Computed values

DFT-PBEsol run on antiperovskite ZnFe3C finished: density of states within about 0.2 eV of the Fermi energy = 0.691 states/eV per atom, near-EF spin polarization = -70.72 %, largest on-site spin moment = 1.417 μ_B, polarization-averaged intraband plasma energy = 2.719 eV, ρ0λ averaged over transport directions = 14.21 10⁻¹⁶ Ω m²
DFT (LDA) run on CrSBr (Pmmn) finished: largest on-site spin moment = 3.142 μ_B [expt.: ordered moment 3.09 μB (for Cr, at 1.8 K, by neutron diffraction, on a powder)]
PBE+D3(BJ) run on ordered In0.5Ga0.5Se0.5Te0.5 (R3m), ε_biax = +3% in the (0001) plane finished: strain energy per atom = 11.89 meV/atom, average in-plane stress (σxx + σyy)/2 (tensile > 0) = 2.095 GPa
PBE+D3(BJ) run on CuHFCl (R3m), +2% (0001) biaxial strain, out-of-plane dimension fixed finished: average nearest-neighbour interatomic distance = 1.563 Å, shortest bond length from H to its first coordination sphere = 0.954 Å, longest H–X distance (X = first-shell neighbor) = 0.954 Å